Computed values

NdScO3 [Pnma] by rev-vdW-DF2 -> C33 280 GPa, C44 86.3 GPa, C66 103 GPa
post-perovskite CaIrO3 by vdW-DF2 -> C33 297 GPa, C44 56.4 GPa, C66 59.6 GPa
orthorhombic CrAs [Pnma] by PBE0 -> C33 153 GPa, C44 104 GPa, C66 54.8 GPa
face-centered cubic Ir by vdW-DF3-opt2 -> C33 610 GPa, C44 267 GPa, C66 267 GPa; vs experiment: C44 = 256 GPa (single crystal, 300 K)
skutterudite CoAs3 [Im-3] by r2SCAN+D3 -> C33 282 GPa, C44 91.7 GPa, C66 91.7 GPa
matlockite-type BaClF by r2SCAN+D4 -> C33 67.3 GPa, C44 21.6 GPa, C66 25.4 GPa; vs experiment: C33 = 65.6 GPa (sound velocities), C44 = 20.4 GPa (sound velocities), C66 = 23.8 GPa (sound velocities)
cubic KNbO3 [Pm-3m] by vdW-DF2 -> C33 352 GPa, C44 90.6 GPa, C66 90.6 GPa; vs experiment: C44 = 90 GPa (cubic perovskite)
cubic NaI [Fm-3m] by HSE06+D3 -> C33 47.5 GPa, C44 8.4 GPa, C66 8.4 GPa; vs experiment: C44 = 7.36 GPa (rocksalt)
Ta4AlC3 MAX phase by r2SCAN+D4 -> C33 450 GPa, C44 146 GPa, C66 177 GPa
α-Bi by PBE0 -> C33 27.9 GPa, C44 16.1 GPa, C66 25.4 GPa; vs experiment: C33 = 38.2 GPa (single crystal, 295 K), C44 = 11.3 GPa (single crystal, 293 K, ultrasonic), C66 = 19.41 GPa (290 K, ultrasonic pulse echo)
antiferroelectric orthorhombic PbHfO3 by DFT-LDA -> C33 274 GPa, C44 74.4 GPa, C66 89.8 GPa
phenakite (Be2SiO4) by r2SCAN+D3 -> C33 409 GPa, C44 91.8 GPa, C66 96.8 GPa; vs experiment: C33 = 391 GPa, C44 = 91.4 GPa (phenacite, single crystal, 298 K)